Crystal; Symmetry; Case; Method; Remark; Result; experiment
Bi₂MnS₄; No. 166; -; LDA (VWN)+U; -; net magnetic moment μ 0.71 Bohr magnetons per atom; -
TaTiSi₄; No. 22; -; GGA-PBEsol; -; mean density of states in a window of roughly ±0.2 eV centred on EF 0.261 states/eV per atom; -
SnSSe; No. 10; -; PBE+D3(BJ); -; volume per atom 24.1 Å³/atom; -
Ga₃PAsSb; No. 8; -; DFT-LDA; doubtful: the gap is so narrow that the bands may be inverted; CBM effective mass 0.03 m0; -
ordered W₀.₅Mo₀.₅Se₂; No. 51; (100) plane strained biaxially by -1%; MACE-MPA-0+D3(BJ) (machine-learned potential); -; "total energy per atom referenced to zero strain 2.898 meV atom⁻¹; mean in-plane stress σ∥ (positive = tensile) -2.264 GPa"; -
ordered Mg₀.₅Cd₀.₂₅Zn₀.₂₅Te; No. 156; P3m1 ordering, 30% unlike pairs; DFT-LDA; -; volume per atom 31.7 Å³/atom; -
face-centered cubic Co; -; -; PET-OMat-S (machine-learned potential); -; volume per atom 10.9 Å³/atom; volume = 11.13 Å³/atom (291 K, diffraction)
VS; No. 187; -; DFT-LDA; -; volume per atom 12.5 Å³/atom; VS (P63/mmc): volume = 14.21 Å³/atom (diffraction)
δ′-NbN; No. 194; -; GGA-PBE; -; formation energy -1.15 eV per atom; NbN (hexagonal): formation enthalpy = -56.8 kcal/mol
HfZrTi2Si4; Pm; -; SevenNet-0 (machine-learned potential); -; volume per atom 16.3 Å³/atom; -
TiSnSi₂O₈; No. 119; -; rigid-ion Morse (force field); -; lowest zone-centre optic mode frequency (negative when imaginary) 44.14 cm^-1; -
ReMoS₃Se; No. 6; -; r2SCAN+rVV10; -; mean density of states in a window of roughly ±0.2 eV centred on EF 0.493 states/eV per atom; -
Mg₅Ge₃H; No. 140; -; GGA-PBE; -; mean density of states in a window of roughly ±0.4 eV centred on EF 0.241 states/eV per atom; -
ordered ZnSn₀.₅Ge₀.₅O₃; No. 146; -; SevenNet-l3i5 (machine-learned potential); -; bulk elastic modulus 179 GPa; -
ordered W₀.₅Mo₀.₅SSe; -; two-dimensional crystal; MS2; doubtful: it includes the strain energy of another functional's geometry; formation energy -0.75 eV per atom; -
AlB2N3; Cmc21; +0.8% biaxial strain in the (010) plane; r²SCAN; -; "lattice constant a 2.745 angstrom; lattice parameter b 14.55 angstrom; lattice parameter c 4.397 angstrom; crystal density 3.426 g/cm3; average nearest-neighbor distance 1.609 angstrom; shortest B–neighbor distance in the first coordination shell 1.557 angstrom"; -